Computed values

[r2SCAN] B3PAs2 (#44), +1.6% equibiaxial strain in (100): V/N = 13.4 Å^3/atom
[rev-vdW-DF2] Al2B4N5P (#8): V/N = 10.2 Å^3/atom
[PET-OMat-S (machine-learned potential)] MnRuAs (P-62m), at 6 GPa: V/N = 14.2 Å^3/atom; vs experiment: MnRuAs (P-62m) at ambient pressure: volume = 14.76 Å³/atom (diffraction)
[PBEsol] monoclinic hafnium dioxide (#14), -1.5% equibiaxial strain in (001): V/N = 11.1 Å^3/atom; vs experiment: unstrained HfO2 (P21/c): volume = 11.53 Å³/atom (diffraction)
[PBE] HoVPd (P-62m): V/N = 19.6 Å^3/atom
[MACE-MPA-0 (machine-learned potential)] YAlO3 (I4/mcm): V/N = 10.3 Å^3/atom; vs experiment: YAlO3 (P63/mmc): volume = 12.34 Å³/atom (diffraction)
[PBEsol] ZnCd2Hg3S3Te3 (Cm), +1% biaxial strain in the (001) plane: V/N = 28.8 Å^3/atom
[PET-OMat-S (machine-learned potential)] ordered PtGe0.5Si0.5 (#51), +1.5% equibiaxial strain in (001): V/N = 16.1 Å^3/atom
[PBE] SrCoOS (#47), at a pressure of 4 GPa: V/N = 17.4 Å^3/atom
[SevenNet-l3i5 (machine-learned potential)] SrAl2SnO6 (#155): V/N = 10.7 Å^3/atom
[LDA] ordered Sc0.8Al0.2N (#12): V/N = 10.4 Å^3/atom
[rev-vdW-DF2] 2H-tungsten telluride: V/N = 25.5 Å^3/atom